Calculated properties

Mn3Fe3Ge2 (space group P-6m2), germanium-site indium (site 1 of 2), 1-in-6 replacement by SOGGA11 -> density of states within about 0.4 eV of the Fermi energy 1.202 states/eV per atom, spin polarisation of the electronic states near the Fermi level -0.56 %, total magnetization of the cell 37.52 μB, largest local magnetic moment (spin contribution) 2.236 μB
Fe (space group P6/mmm) by PET-OMat-S (machine-learned potential) -> volume 10.7 Å³/atom [observed: Fe (Im-3m): volume 11.78 Å³/atom (298 K, diffraction)]
Ir3Al4 (space group R-3m), neutral aluminum on the iridium site (11-fold site), Al-rich limit, 28-atom supercell by TPSS (remark: doubtful: it includes the strain energy of another functional's geometry) -> formation enthalpy -0.82 eV
CaLa2Zn (space group Immm) by DFT (r2SCAN) -> volume 31.5 Å³/atom
GdCuS2 (space group P2_1/c) by hybrid DFT (HSE06) -> net spin moment 1.75 μB per atom
Tl2CdGeSe4(001) (space group I-42m), 13.4 Å thick film by hybrid DFT (HSE06) -> theoretical band gap 0.30 eV [observed: bulk Tl2CdGeSe4 (I-42m): band gap 1.52 eV (polycrystal, 300 K, optical absorption)]
Co5GaAl4(110) (space group P4/mmm), 8.0 Å thick film by SevenNet-l3i5 (machine-learned potential) -> specific surface energy 1.71 J m⁻²
Cs2ZnSi(010) (space group Cmcm), 19.4 Å thick film by DFT (r2SCAN) -> WF 2.01 eV